First-principles data

TiTa in Cmmm by SCAN (remark: doubtful: it includes the strain energy of another functional's geometry) => energy relative to the P-3m1 phase -104.7 meV per atom
ordered Cd0.5Hg0.5S in P3m1, ε_[0001] = -2%, uniaxial by DFT-PBEsol (remark: without LO-TO splitting) => highest optical phonon frequency at Γ 293 cm^-1
ZnCd2Hg3S3Te3 in Cm by PBE0 => computed smallest direct gap 0.804 eV
NbWSe4, sheet by PBE+SOC => work function Φ 5.32 eV
ordered Sn0.25Si0.25Ge0.5O2 in P2/m, under +2.25% shear between [001] and [010] by rigid-ion Morse (force field) => min. optical phonon freq. at Γ (imag. as negative) -116.4 cm^-1
Sn2Si4C5Ge in Pm, ε_[100] = -1.2%, uniaxial by DFT-r2SCAN => longest Sn–X distance (X = first-shell neighbor) 2.439 angstrom, mean ε_trans 0.349 %
CoPtAgAl in F-43m by PET-OMat-S (machine-learned potential) => ΔHf -0.19 eV atom⁻¹
tin diselenide, sheet by AM05 => E_vac − E_CBM 5.26 eV
ordered W0.5Mo0.5O3, sheet, under an in-plane biaxial strain of +1.5% by DFT-HSE06 (remark: doubtful) => E_vac − E_CBM 7.96 eV
aluminum arsenate in P3221 by HSE06@PBE => computed smallest direct gap 6.066 eV
ordered Zr0.5Ti4.5Ge3 in Amm2 by DFT (LDA) => computed band gap Eg 0.00 eV
tetragonal yttrium phosphate by DFT-PBE => V/N 12.3 Å³ per atom [expt.: volume = 11.87 Å³/atom (diffraction)]
WAsBr in P-6m2, at 6 GPa by optB88-vdW => DOS near EF (about ±0.2 eV) 0.710 states/eV per atom
Co3Pt2Cu3 in P-4m2, ε_[001] = +2.25%, uniaxial by TPSS => net magnetic moment μ 0.76 μB per atom
SnReS4 in P2/m by rev-vdW-DF2 => average nearest-neighbor distance at the 6-coordinate Sn site 2.630 angstrom
CsInCl4 in P42/nmc, under 8 GPa pressure by DFT-HSE06 => computed band gap Eg 4.88 eV